Computed values

Calculations on YGa in #63 with r2SCAN meta-GGA yield an energy of formation of -0.77 eV per atom. Experimentally, it has a formation enthalpy of -140 kJ/mol (powder, high-temperature direct synthesis calorimetry).
Calculations on beta-silver monoiodide in #186 with DFT (PBEsol) yield an isotropic shear modulus of 6.48 GPa, an isotropic Young's modulus of 18.3 GPa, an isotropic Poisson's ratio of 0.410, an elastic constant C11 of 43.0 GPa, an elastic constant C12 of 30.6 GPa and an elastic constant C13 of 27.6 GPa. As measured, it has a shear modulus of 4.4 GPa (β), a Young's modulus of 12 GPa (β), a Poisson's ratio of 0.413 (wurtzite, 298 K, Hill average of measured single-crystal constants, ultrasonic pulse), a C11 of 29.3 GPa (wurtzite, 298 K), a C12 of 21.3 GPa (wurtzite, 298 K) and a C13 of 19.6 GPa (β, single crystal, 298 K, constant electric field).
With optB88-vdW, we obtain for kagome metal CsTi₃Bi₅ a volume of 30.8 Å³ per atom.
Calculations on hexagonal PtPb with OFR2 yield a volume of 22.0 Å³ per atom. Measurements on it find a volume of 21.49 Å³/atom (diffraction).
With BLYP, we obtain for InTe in Fm-3m an energy of formation of -0.31 eV per atom. Measurements on InTe (I4/mcm) find a formation enthalpy of -71.2 kJ/mol (298.15 K, direct synthesis in a calorimetric bomb).
Calculations on CsBa2SnS4Cl in P21/c with BEEF-vdW yield a volume of 32.8 Å³ per atom. In the lab, CsBa2SnS4Cl (P21/c) shows a volume of 30.44 Å³/atom (153 K, diffraction).
Calculations on 2H-stannic sulfide with optB88-vdW yield an energy of formation of -0.44 eV per atom. In the lab, it shows a formation enthalpy of -0.5783 eV/atom (298 K).
With BLYP, we obtain for molybdenum boron carbide (Mo₂BC) in #63 a lattice constant a of 3.148 Å, a lattice constant b of 17.771 Å and a lattice constant c of 3.096 Å.